Calculated properties

| Compound | Space group | Theory | Result | experiment |
|---|---|---|---|---|
| MnN | C2/m | DFT (r2SCAN) | formation energy -0.56 eV/atom | - |
| Hg$_{11}$Ga$_4$P$_4$Cl$_{16}$ | #12 | r2SCAN+rVV10 | V/N 28.7 Å3/atom | volume = 29.07 Å³/atom (293 K, diffraction) |
| MnRh$_2$Pt | #119 | DFT (r2SCAN) | DOS at E$_F$ 0.78 per eV per atom | - |
| CdP$_6$N$_{12}$H$_4$ | #64 | DFT (r2SCAN) | CBM effective mass 1.00 mₑ | - |
| Fe$_4$PdPt$_5$ | #123 | DFT (r2SCAN) | DOS at E$_F$ 0.63 per eV per atom | - |
| Fe$_6$Co | #166 | DFT (r2SCAN) | logarithmic derivative of the magnetic moment with respect to volume 0.65; B 174 GPa | - |
| C$_{15}$H$_{11}$F$_2$NO | #2 | r2SCAN+rVV10 shifted to the HSE06 gap | refractive index n at 28° from [010] (λ = 589 nm) 1.71; index of refraction at 40° to the a-axis for a wavelength of 589 nm 1.86; index of refraction at 589 nm for light polarized 43° from the c-axis 2.00 | - |
| Ca$_2$MgAu$_6$ | #164 | DFT (r2SCAN) | DOS at E$_F$ 0.31 per eV per atom | - |
| Li3Ni2F7 | Cmc21 | r2SCAN+U | formation energy -2.72 eV/atom | - |
| SrV$_2$(P$_2$O$_7$)$_2$ | #2 | r2SCAN+U | bulk elastic modulus 73 GPa | - |
| CrCo$_3$ | #59 | DFT (r2SCAN) | (ρλ)_max (worst transport axis) 12.4 ×10⁻¹⁶ Ω m²; spin polarization P of the electric current 19 % | - |
| VMn$_5$Al$_4$ | #123 | r2SCAN + spin-orbit coupling | V orbital moment for magnetization along the c axis -0.021 μ_B; V orbital moment for magnetization along the a axis -0.020 μ_B | - |
| Mn$_5$B$_6$ | #65 | DFT (r2SCAN) | formation energy -0.42 eV/atom | - |
| Ca$_4$AgInN$_2$ | #38 | DFT (r2SCAN) | reflectance at 450 nm 37 %; reflectance at 550 nm 42 %; reflectance at 633 nm 44 %; reflectance at 650 nm 44 % | - |
| TiAg$_4$Zn$_5$ | #123 | DFT (r2SCAN) | optical dielectric constant (real part, 633 nm) -9.1; optical dielectric constant (imaginary part, 633 nm) 17 | - |
| Ti$_6$TaIn | #166 | DFT (r2SCAN) | N(E$_F$) with SOC 1.00 per eV per atom | - |